PBEsol run on Al3P2As [#156], uniaxial [0001] strain of +1%, laterally clamped finished: calculated direct band gap = 1.801 eV
TPSS run on manganese(II) telluride [#225], ↑↓↑↓ spin stacking of (001) planes finished: net spin moment = 0.00 μB/atom
r2SCAN run on MoSnTe4 [#156] finished: density of states N(E) averaged over approximately E_F ± 0.2 eV = 0.543 states/eV per atom
vdW-DF-cx run on anti-NiAs-type niobium mononitride, under an applied pressure of 20 GPa finished: density of states N(E) averaged over approximately E_F ± 0.2 eV = 0.187 states/eV per atom, mean carrier speed at the Fermi energy = 4.981 10⁵ m/s
r2SCAN run on Sr2NbRuO6 [P4/mbm] (remark: doubtful: it includes the strain energy of another functional's geometry) finished: ΔH_f = -2.63 eV per atom
PBE run on WMoO6 [Pmm2], -2.4% biaxial strain in the (001) plane finished: mean biaxial stress (tension positive) = -8.399 GPa
HSE06@PBE run on lithium zinc phosphide [#216], +2% isotropic strain within the (001) plane finished: calculated direct band gap = 2.124 eV
r2SCAN+D3(BJ) run on GeSi3C3Sn [#8] (remark: doubtful: it includes the strain energy of another functional's geometry) finished: ΔH_f = 0.21 eV per atom
PBE+D3(BJ) run on Ga4Te3Se [P3m1], +3% uniaxial strain along [0001] finished: directional harmonic mean hole mass ⟨1/m_h*⟩⁻¹ = 0.204 m₀
PBEsol run on ordered Mg0.5Cd0.5F2 [#65] finished: a = 6.963 Å, b lattice parameter = 6.969 Å, lattice parameter c = 3.241 Å, mass per unit volume = 4.492 g/cc, average nearest-neighbor distance = 2.035 Å, shortest Cd nearest-neighbour distance = 2.219 Å
PBE run on ZnMn2Te4 [#227], +0.75% isotropic strain within the (111) plane finished: average volume per atom = 27.3 Å³/atom
optB88-vdW run on Zr2CoRuNi2Si4 [#21] finished: density of states N(E) averaged over approximately E_F ± 0.2 eV = 0.535 states/eV per atom, near-E_F spin polarization = -10.35 %, max. atomic spin moment m_s = 0.372 Bohr magnetons
PBE run on PdNi3Si2 [#164], under an applied pressure of 6 GPa finished: dilatation ΔV/V = -2.995 %
r2SCAN run on K2CuSb [#63], +2% isotropic strain within the (001) plane finished: electron effective mass = 0.42 m₀
PBEsol run on InSc2F9 [#65] finished: average volume per atom = 16.7 Å³/atom
mBJ run on SnC2O6 [#5] finished: electron effective mass = 0.86 m₀
PBE run on Fe6Co2PtNi3 [#6], +2.4% isotropic strain within the (001) plane finished: maximum distance from Fe to its first-shell neighbors = 2.678 Å, (001) out-of-plane strain = -3.355 %
PBE+D3(BJ) run on InSe [P63/mmc] finished: average volume per atom = 25.0 Å³/atom
PBEsol run on lead indium tantalate [#87] finished: average volume per atom = 13.6 Å³/atom
PBEsol run on Mn2SeSO8 [Amm2] finished: mass per unit volume = 3.861 g/cc, average nearest-neighbor distance = 1.656 Å, a = 6.748 Å, b lattice parameter = 5.442 Å, lattice parameter c = 8.173 Å, ⟨d_NN⟩ (Mn site, 6-fold coordination) = 2.170 Å
PBE run on Ir6GeSi2 [P-62m] finished: ΔH_f = -0.17 eV per atom
GFN1-xTB (tight binding) run on titania [#152], uniaxial [0001] strain of +0.75% finished: average volume per atom = 17.0 Å³/atom [observed: unstrained TiO2 (P42/mnm): volume 10.39 Å³/atom (diffraction)]
PBEsol run on Sc2In2AlN5 [C2/m], +1.5% uniaxial strain along [010], other dimensions held (remark: doubtful) finished: directional harmonic mean hole mass ⟨1/m_h*⟩⁻¹ = 0.718 m₀
PBE run on Ru3IrCo3 [#156], uniaxial [0001] strain of -3%, laterally clamped finished: average nearest-neighbor distance = 2.502 Å, shortest Ru nearest-neighbour distance = 2.491 Å, maximum distance from Ru to its first-shell neighbors = 2.672 Å